DFT results

NiCu (P-6m2, no. 187), (11-20) slab, 3.7 Å thin film
functional: PBEsol
⟨d_NN⟩: 2.363 angstrom
z_max − z_min of the slab's atomic positions: 2.419 angstrom
minimum interatomic distance: 2.248 angstrom

TaNbP2 (C2, no. 5)
functional: LDA
atomic volume: 15.3 Å³/atom

CdSn2O3 (C2/m), N substituting for O (next to 1 Cd and 3 Sn), 1 in 18
functional: r2SCAN+D3(BJ)
energy of substitution: 3.64 eV

Ta2Nb2CN3 (P3m1), neutral Ta vacancy (next to 6 N), 32-atom cell
functional: r²SCAN
mean outward displacement of first-shell atoms from the defect site: 0.092 angstrom
maximum host-atom displacement Δr_max: 0.150 angstrom

Ti (titanium) (Fm-3m, no. 225), (001) slab, 4.1 Å thin film
functional: PBE
vacuum work function: 4.03 eV
measured: Ti (hcp, P63/mmc): work function = 4.33 eV

ZnSnAsSb (R3m, no. 160)
functional: PET-OMat-S (machine-learned potential)
atomic volume: 29.4 Å³/atom

HfZrC2 (R-3m, no. 166), (10-10) slab, 4.7 Å thin film
functional: PBEsol
surface formation energy: 4.22 J/m^2

HfN (P63/mmc), (10-10) surface, 10.9 Å film
functional: PBEsol
calculated band gap E_g: 0.00 eV
measured: bulk HfN (Fm-3m): band gap = 0 eV (a metal, no gap)

GaSc2N3 (P-3m1, no. 164)
functional: PET-OMAD-S (machine-learned potential)
atomic volume: 10.6 Å³/atom

CdSnO3 (cadmium metastannate) (R32, no. 155), neutral oxygen vacancy defect (Vac_O) (4-fold site), 30-atom cell, μ_i = μ_i(pure element)
functional: PBE
remark: doubtful: it includes the strain energy of another functional's geometry
defect formation enthalpy ΔH_f: 2.94 eV

WMoP3As (Cm, no. 8)
functional: PBE
cell length a: 8.677 angstrom
lattice parameter b: 3.218 angstrom
c: 7.564 angstrom

MgIr2Si (Fm-3m, no. 225), (110) slab, 6.3 Å thin film
functional: PBEsol
vacuum work function: 4.47 eV

IrO2, (100) film, about 11 Å thick
functional: PBEsol
vacuum work function: 6.14 eV

MnP-type NiSi (Pnma), Ga substituting for Si, 1 in 16
functional: r²SCAN
remark: doubtful: the k-mesh, or the interpolation on it, may be too coarse
density of states within about 0.4 eV of the Fermi energy: 0.265 states/eV per atom

BaS2 (barium disulfide) (C2/c, no. 15), (010) slab, 7.2 Å thin film
functional: PBE
⟨d_NN⟩: 2.453 angstrom
z_max − z_min of the slab's atomic positions: 5.511 angstrom
minimum interatomic distance: 2.112 angstrom

hexagonal gadolinium oxide, (0001) slab, 11.7 Å thin film
functional: PBEsol
E_vac − E_VBM: 5.85 eV